Computed values

Calculations on half-Heusler GePdTi with DFT (LDA) yield an elastic constant C44 of 81.59 GPa, a Poisson's ratio (Hill average) of 0.339, a longitudinal speed of sound in a polycrystal of 5.620 km/s, a transverse speed of sound in a polycrystal of 2.772 km/s and an elastic Debye temperature of 363.7 K. Measurements on SrTe (Fm-3m) find a smallest direct gap of 3.6 eV (optical spectroscopy). Calculations on NaCl-type SrTe with DFT-PBE yield a computed band gap of 1.81 eV. With DFT (LDA), we obtain for B2 CoAl (Pm-3m) a density of states within about 0.2 eV of the Fermi level of 0.392 states/eV per atom and a mean Fermi velocity of 3.178 10⁵ m/s. With DFT-PBEsol, we obtain for hcp Zn (P63/mmc) (at 20 GPa) a resistivity times mean free path, ρλ (in the basal plane) of 13.19 10⁻¹⁶ Ω m² and a resistivity times mean free path, ρλ (along c) of 7.765 10⁻¹⁶ Ω m².